r²SCAN+D3(BJ) run on Cd3BeSe2Te2 (space group Pmm2, no. 25) finished: calculated direct band gap = 1.183 eV
optB86b-vdW run on Zn5MgSe6 (space group P3m1, no. 156) finished: calculated direct band gap = 1.268 eV
LDA run on Ba4As2HBr (space group R-3m, no. 166), +3% biaxial strain in the (0001) plane finished: calculated direct band gap = 1.244 eV
DSH run on YNaO2 (space group P63/mmc, no. 194), +1% uniaxial strain along [11-20] finished: calculated direct band gap = 7.267 eV
HISS run on Al2SrS4 (space group I422, no. 97) finished: calculated direct band gap = 5.501 eV, directionally averaged hole effective mass (harmonic mean) = 1.261 m0, shear modulus (VRH average) = 25.17 GPa, E_VRH = 62.40 GPa, single-crystal elastic constant C11 = 59.96 GPa, single-crystal elastic constant C12 = 23.35 GPa
LDA run on GaAl3P2Sb2 (space group P-4m2), +2% uniaxial strain along [001] finished: calculated direct band gap = 0.739 eV
r²SCAN0 run on Na2Rb2SeTe (space group P4mm, no. 99) finished: calculated direct band gap = 3.743 eV
DD-RSH-CAM run on MgTe (space group R3m, no. 160) finished: calculated direct band gap = 3.627 eV; vs experiment: MgTe (F-43m): band gap = 3.6 eV